Experiment gives Pd (Fm-3m) a volume of 14.75 Å³/atom (diffraction). At the HSEsol level, fcc Pd shows an average volume per atom of 14 Å^3/atom. According to rev-vdW-DF2, Hf3Ge2 (P4/mbm) has an average volume per atom of 19 Å^3/atom. In the lab, GaSe2Tl (C2/c) shows a volume of 28.00 Å³/atom (diffraction). According to r2SCAN+D3, monoclinic GaSe₂Tl (remark: D3 may have made this false) has an average volume per atom of 28 Å^3/atom. Experiment gives FRb (Fm-3m) a shear modulus of 12.84 GPa (NaCl structure, polycrystal, 298 K, Voigt-Reuss-Hill average of single-crystal constants, from single-crystal elastic constants), a Young's modulus of 33.35 GPa (NaCl structure, polycrystal, 298 K, Voigt-Reuss-Hill average of single-crystal constants, from single-crystal elastic constants), a Poisson's ratio of 0.299 (NaCl structure, polycrystal, 298 K, Voigt-Reuss-Hill average of single-crystal constants, from single-crystal elastic constants), a C11 of 57 GPa (rock salt, single crystal) and a C12 of 13.95 GPa (300 K). At the optB88-vdW level, B1 FRb shows an isotropic shear modulus of 15.1 GPa, a Young's modulus of a randomly oriented polycrystal of 38.8 GPa, an isotropic Poisson's ratio of 0.288, a C11 of 67.9 GPa, a C12 of 12.0 GPa and a C13 of 12.0 GPa. At the vdW-DF2 level, Heusler GaHfNi₂ shows a heat of formation of -0.4 eV/atom. Experimentally, CCs2O3 (P21/c) has a volume of 21.21 Å³/atom (diffraction). According to PBE+D3, CCs₂O₃ (P2₁/c) has an average volume per atom of 22 Å^3/atom. According to revPBE+D3, LiN3 (C2/m) has an average volume per atom of 11 Å^3/atom. In the lab, BaSe (Fm-3m) shows a bulk modulus of 36 GPa (NaCl type, mean cation polyhedral modulus, equals crystal's by symmetry). According to MS2, rocksalt BaSe has a bulk elastic modulus of 39 GPa.